First-principles data

formula & space group & system & functional & remark & atomic volume [A^3/atom] & expt. \\
\hline
Ba1 Ca1 O6 Ti2 & No. 123 & +1% [001] uniaxial strain & r2SCAN+SOC & - & 12.2 & - \\
4H-zinc monosulfide & - & +0.8% equibiaxial strain in (0001) & Stillinger-Weber (force field) & - & 19.9 & unstrained ZnS (4-layer polytype, P63mc): volume 19.81 Å³/atom (diffraction) \\
huntite-type YSc3B4O12 & - & - & DFT (PBEsol) & - & 10.7 & - \\
Fe1 Ni6 Pt1 & No. 123 & -1% equibiaxial strain in (110) & SevenNet-l3i5 (machine-learned potential) & - & 11.3 & - \\
geversite (platinum diantimonide) & - & +3% equibiaxial strain in (001) & PET-OMat-S (machine-learned potential) & - & 24.3 & unstrained PtSb2 (Pa-3): volume 22.28 Å³/atom (diffraction) \\
Co1 Cu2 Ni2 & No. 166 & -0.5% equibiaxial strain in (10-10) & PET-OMat-S (machine-learned potential) & - & 11.1 & - \\
Ge3 Si2 Sn3 & No. 156 & -0.5% equibiaxial strain in (11-20) & GFN1-xTB (tight binding) & - & 26.5 & - \\
BaSr2Ti3O9 & P-3m1 & - & SevenNet-0 (machine-learned potential) & - & 12.6 & - \\
gallium mononitride (GaN) & No. 194 & - & DFT-LDA & - & 15.0 & GaN (P63mc): volume 11.52 Å³/atom (diffraction) \\
SnSi7 & P3m1 & +1.2% uniaxial strain along [0001] & r2SCAN meta-GGA & - & 21.9 & - \\
Al5 C6 Ga5 P2 & No. 156 & - & MACE-MPA-0 (machine-learned potential) & - & 13.7 & - \\
As1 P2 & No. 205 & - & PBE+D3(BJ) & - & 18.3 & - \\
La1 O6 Sc2 Y1 & No. 8 & - & DFT-LDA & - & 12.7 & - \\
S1 Te1 W1 & No. 164 & -0.75% equibiaxial strain in (0001) & DFT-LDA & - & 20.1 & - \\
Al1 As1 Ga1 N1 & No. 25 & - & PET-OMat-S (machine-learned potential) & - & 16.6 & - \\
Mo2 S1 Se7 W2 & No. 8 & -1.5% equibiaxial strain in (100) & GFN1-xTB (tight binding) & - & 18.6 & - \\
B1 Ga1 P2 & No. 115 & -1% equibiaxial strain in (001) & DFT (PBE) & - & 15.7 & - \\
S2 Sc2 Se2 Zn1 & No. 35 & - & SevenNet-0+D3(BJ) (machine-learned potential) & - & 25.7 & - \\
S1 Se1 Zr1 & No. 156 & - & PBE+D3(BJ) & - & 22.9 & - \\
Mo1 Nb1 P4 Ta2 & No. 156 & +4.5% equibiaxial strain in (0001) & r2SCAN meta-GGA & - & 16.4 & - \\
Cd1 Se1 Te1 Zn1 & No. 156 & - & Stillinger-Weber (force field) & - & 28.0 & - \\
TiMo & Cmmm & at 16 GPa & EAM (force field) & doubtful: it relaxed to a cell whose proportions differ from the given one's by over 8% & 15.3 & - \\
Ag1 Al1 Pt1 Ru1 & No. 216 & - & AM05 & - & 14.5 & - \\
Pb1 Se1 Te1 Zn1 & No. 156 & - & DFT (PBE) & - & 33.2 & - \\